Calculated properties

Within PET-MAD-S 1.6 (machine-learned potential), HfZrSe4 [P4/nbm, no. 125] is found to have a volume of 24 Å³/atom. In experiments on unstrained PdGe (Pnma), the volume is 15.75 Å³/atom (diffraction). MnP-type palladium monogermanide [Pnma, no. 62] (-2% biaxial strain in the (010) plane) was studied in PET-MAD-S 1.6 (machine-learned potential), where its volume equals 16 Å³/atom.